DFT results

We ran DFT-LDA on ordered Mo0.5W0.5O3 [P4/mmm] (+1.5% biaxial strain parallel to (001), zero out-of-plane strain) and found that its lowest optical phonon at the zone centre (negative if imaginary) is -687.9 cm⁻¹.
When Cu3V2O8 [P-1] is calculated with PBE+U, the volume is 14.4 Å³ per atom. Experimentally, Cu3V2O8 (P21/c) has a volume of 11.40 Å³/atom (diffraction).
We ran MACE-MPA-0 (machine-learned potential) on ordered Cd0.5Hg0.5Se0.5Te0.5 [P3m1] and found that its shear modulus (Hill average) is 12.59 GPa, its Young's modulus (Hill average) is 33.75 GPa, its elastic constant C11 is 55.01 GPa, its elastic constant C12 is 31.90 GPa, its elastic constant C13 is 21.44 GPa and its elastic constant C33 is 58.50 GPa.
We ran GW (G0W0 from PBE) on BiTaO4 [Cmmm] (relaxed from P2/m) and found that its calculated band gap is 2.76 eV. In experiments on BiTaO4 (phase not stated), the band gap is 2.7 eV.
We ran GGA-PBEsol on SrPbHf2O6 [Fm-3m] (at the lattice parameters of SrCaHf2O6) and found that its mean distance to the nearest neighbour is 2.209 Å and its mean distance from the Pb site to its 12 nearest neighbours is 2.885 Å.
We ran PET-OMat-S+D3(BJ) (machine-learned potential) on SiO2 [I-42d] (remark: without LO-TO splitting) and found that its highest zone-center phonon is 1081 cm⁻¹. When SiO2 (P42/mnm) is measured, the highest zone-centre phonon is 966.2 cm⁻¹ (Raman).
We ran GFN1-xTB (tight binding) on Si3N4 [P63/m] (at 20 GPa, started as P63) and found that its calculated smallest direct gap is 5.772 eV. In the lab, Si3N4 (c (cubic), Fd-3m) at ambient pressure shows a band gap of 4.8 eV.
When NaAgClBr [R3m] ((0001) biaxial strain, ε = -0.75%) is calculated with GGA-PBEsol, the lowest optical phonon at the zone centre (negative if imaginary) is 74.62 cm⁻¹ and the mean electronic relative permittivity is 3.879.
When VAlS3 [R32] is calculated with GGA-PBE, the density of states within about 0.2 eV of the Fermi level is 0.507 states/eV per atom, the spin polarisation near the Fermi level is 99.99 % and the largest spin moment on one atom is 2.241 μB.
When Ga3PAs2 [P3m1] (P3m1 order with 33% unlike pairs) is calculated with GGA-PBEsol, the calculated smallest direct gap is 0.670 eV.
We ran r²SCAN on CdTe and found that its calculated smallest direct gap is 1.180 eV. In experiments on it, the band gap is 1.44 eV (298 K).
When hexagonal WC is calculated with GGA-PBE, the lowest optical phonon at the zone centre (negative if imaginary) is 565.1 cm⁻¹.
When PtTe2 [P-3m1] is calculated with vdW-DF (remark: doubtful: it relaxed to a cell whose proportions differ from the given one's by over 8%), the calculated band gap is 0.00 eV. In experiments on PtTe2 (layered 1T, P-3m1), the band gap is 0.5 eV (monolayer, scanning tunneling spectroscopy).
When ZrRuC [P-62m] ((11-20) biaxial strain, ε = +1.2%) is calculated with GGA-PBE, the volume is 12.9 Å³ per atom.
When ZrPCl [P3m1] ((0001) biaxial strain, ε = -1.2%) is calculated with PBE+D3(BJ), the volume is 22.3 Å³ per atom.
When corundum-type Ti2O3 [R-3c] is calculated with GGA-PBEsol, the volume is 10.2 Å³ per atom. Measurements on Ti2O3 (R-3c) find a volume of 10.53 Å³/atom (diffraction).
We ran GGA-PBEsol on NaFeO2 [C2/m] and found that its formation energy is -1.43 eV per atom. When Na2Fe2O4 (phase not stated) is measured, the formation enthalpy is -1330.5 kJ/mol (298 K).
We ran PBEsol+D3(BJ) on B1 SrS (uniaxial strain ε = +1% along [001]) and found that its hole mass (harmonic mean over directions) is 0.489 m_e, its energy relative to the unstrained cell is 1.067 meV/atom and its uniaxial stress, positive in tension is 1.300 GPa.
We ran GGA-PBE on LaLuO3 [I4/mcm] (remark: doubtful) and found that its calculated smallest direct gap is 2.445 eV. In the lab, LaLuO3 (perovskite, Pnma) shows an optical gap of 5.6 eV.
We ran HSE06@PBE on cubic CdO2 [Pa-3] and found that its calculated band gap is 3.04 eV.
When FeCo3PtNi3 [Pmm2] is calculated with GGA-PBEsol, the lattice constant a is 2.539 Å, the lattice constant b is 8.087 Å, the lattice constant c is 4.371 Å, the density is 11.17 g/cm³, the mean distance to the nearest neighbour is 2.450 Å and the shortest distance from Co to its first shell of neighbours is 2.418 Å.
We ran optB88-vdW on ordered Cd0.5Zn0.5Sn2O5 [Amm2] and found that its calculated smallest direct gap is 0.963 eV.
When ordered Sn0.5Si0.5O2 [Cmmm] ((001) biaxial strain, ε = -1%) is calculated with PET-MAD-S 1.6 (machine-learned potential), the volume is 9.7 Å³ per atom.
We ran GGA-PBEsol on AgTaO3 [R-3c] (uniaxial strain ε = +1.5% along [1-100]) and found that its mean transverse strain is -0.509 %.
We ran r2SCAN+rVV10 on Ca2Mn2N [P4/mmm] (+1% biaxial strain parallel to (001), zero out-of-plane strain) and found that its calculated band gap is 0.00 eV.
When PtIrSi [F-43m] is calculated with PET-OMat-S (machine-learned potential), the volume is 15.3 Å³ per atom.
We ran HSE06@PBE on alpha-LiAlO2 [R-3m] (-0.5% uniaxial strain along [0001]) and found that its calculated smallest direct gap is 8.150 eV.
We ran SevenNet-l3i5 (machine-learned potential) on ScGa2AlO6 [Cm] (remark: without LO-TO splitting) and found that its highest zone-center phonon is 746 cm⁻¹.
We ran PET-OMat-S+D3(BJ) (machine-learned potential) on ordered Ge1.5Si1.5N4 [P-6] ((0001) biaxial strain, ε = +0.5%) and found that its volume is 11.5 Å³ per atom.
We ran GGA-PBE on GeSi4 [R-3m] (-1.5% uniaxial strain along [1-100]) and found that its calculated smallest direct gap is 1.162 eV.
We ran rev-vdW-DF2 on ordered Ge0.5Si1.5C3 [R3m] and found that its density of states within about 0.2 eV of the Fermi level is 0.170 states/eV per atom.
When a two-dimensional (2D) nanosheet of TaMoSeTe3 (uniaxially strained in-plane by +2%, normal to a shortest lattice vector) is calculated with GGA-PBEsol, the density of states within about 0.2 eV of the Fermi level is 0.810 states/eV per atom, the energy relative to the unstrained cell is 3.118 meV/atom and the uniaxial stress, positive in tension is 1.485 N/m.